Calculated properties

Mg7S2Se3Te2 (No. 160) by AM05 → electron effective mass 0.21 m_e
Pb5S4Te (No. 12) by PET-OMAD-S (machine-learned potential) → volume 27.2 Å³/atom
K2O4Te (No. 139) by DFT (PBEsol) → electron effective mass 0.64 m_e
Al6Cu2PtRu3 (No. 107) by DFT (PBEsol) (remark: doubtful: the cell and its end members may not have kept one structure) → energy of mixing from Ru2CuAl3 and Pt2CuAl3 in the P4/mmm structure -23.39 meV/atom
Ba3InO4F (I4/mcm) by hybrid DFT (HSE06) → formation energy -2.58 eV/atom
AgCuIn2S2Se2 (No. 1) by DFT (r2SCAN) → formation energy -0.58 eV/atom
BrCl5In2Mg2 (No. 139) by hybrid DFT (HSE06) (remark: doubtful: it includes the strain energy of another functional's geometry) → energy of mixing from MgInCl3 and MgInBr3 in the Pm-3m structure 1.251 meV/atom
CoRu2 (No. 15) by hybrid DFT (HSE06) (remark: doubtful: the cell isn't fully relaxed) → theoretical band gap 0.00 eV
RbK2ScBr6 (R3) by DFT (PBEsol) → bulk modulus 14 GPa
Ag4Pt2InAl (P-6m2) by DFT (PBEsol) (remark: doubtful) → density of states within about 0.2 eV of the Fermi level 0.445 states/eV per atom
1T-HfTe2, 1 GPa by rVV10 → lowest optical phonon at the zone centre (negative if imaginary) 89.04 cm⁻¹
Ge3Si (No. 44) by DFT (LDA) → volume 21.2 Å³/atom
MgCu2SiSe4 (I-42m) by DFT (PBEsol) → volume 21.6 Å³/atom [measured: MgCu2SiSe4 (Pmn21): volume = 21.98 Å³/atom (293 K, diffraction)]
AlGaInN3 (No. 156), +1% [0001] uniaxial strain by hybrid DFT (HSE06) → theoretical smallest direct gap 1.863 eV
Ag2Pd3Pt3 (No. 12) by EAM (force field) → bulk modulus 221 GPa
MnNiIrPt (Pmmm), on the lattice of VNiIrPt by PET-OMat-S (machine-learned potential) (remark: without LO-TO splitting) → highest zone-center phonon 230 cm-1